We ran MACE-MPA-0 (machine-learned potential) on Mg2NiCu (space group Fm-3m) and found that its formation energy is -0.11 eV/atom.
We ran v2-sregTM on PdCu₄ (space group P4₂/m) (-1.2% biaxial strain in the (001) plane) and found that its electronic density of states near the Fermi level (within about 0.4 eV) is 0.328 states/eV per atom.
When SrTaNO2 (space group Pmc21) (-2% uniaxial strain along [010]) is calculated with HSE06 hybrid DFT, the mean atomic volume is 13.1 A^3/atom.
We ran HSE06 hybrid DFT on LiCN (space group Pmmn) and found that its computed smallest direct gap is 6.561 eV.
When Mg₂ScWO₆ (space group R3) (R3 order with 12% unlike pairs) is calculated with r2SCAN meta-GGA, the formation energy is -2.73 eV/atom.
When Na₆CdSn₂ (space group C2/m) is calculated with DFT (PBEsol), the mean atomic volume is 28.4 A^3/atom.
We ran r2SCAN meta-GGA on Pd₃CuO (space group Pm-3m) and found that its mean atomic volume is 13.9 A^3/atom.
We ran r2SCAN+D3(BJ) on HfZr₃Se₆Te₂ (space group P3m1) (at 3 GPa) and found that its (V − V0)/V0 is -7.333 %.
We ran DFT (PBEsol) on Sc2InS (space group R-3m) and found that its elastic stiffness coefficient c13 is 61.89 GPa, its elastic stiffness coefficient c33 is 137.2 GPa, its elastic stiffness coefficient c44 is 57.55 GPa, its Poisson's ratio (Voigt–Reuss–Hill average) is 0.266, its longitudinal sound velocity vl (polycrystalline) is 5.414 km/s and its aggregate shear-wave velocity VS is 3.055 km/s.
When Ba₂SrLu₄O₉ (space group R32) (at 20 GPa) is calculated with r2SCAN meta-GGA, the hole eff. mass (directional harmonic avg.) is 1.108 mₑ.
When K₄NiO₄ (space group C2/m) is calculated with SCAN+rVV10 (remark: doubtful: it includes the strain energy of another functional's geometry), the formation energy is -1.34 eV/atom.
We ran HSE06 hybrid DFT on Pb₂Mg₂SSe₃ (space group P3m1) (on the lattice of Pb2Cd2SSe3) and found that its electron effective mass m* is 0.45 mₑ.
When C14H10 (space group P21) is calculated with r2SCAN+D3(BJ), the lattice constant b is 5.900 Å, the length of lattice vector c is 9.260 Å, the D_calc is 1.307 g cm⁻³, the average distance from each atom to its closest neighbor is 1.137 Å, the conventional-cell β is 96.85 deg and the smallest first-neighbour distance of hydrogen is 1.080 Å. When it is measured, a = 8.474, b = 6.172, c = 9.48 Å (299 K, X-ray diffraction, on the paper's own axes).
We ran vdW-DF2 on InCuFe₂S₄ (space group I-42m) (+1.5% biaxial strain in the (001) plane) and found that its magnetic moment is 0.00 Bohr magnetons per atom.
We ran r2SCAN+rVV10 on V3Fe2 (space group C2/m) and found that its mean atomic volume is 11.7 A^3/atom.
When WAlO₄ (space group C2/m) (+2.4% biaxial strain in the (001) plane) is calculated with MACE-MPA-0+D3(BJ) (machine-learned potential) (remark: doubtful), the E(ε) − E(0) is 9.411 meV atom⁻¹ and the mean in-plane stress σ∥ (positive = tensile) is 6.102 GPa.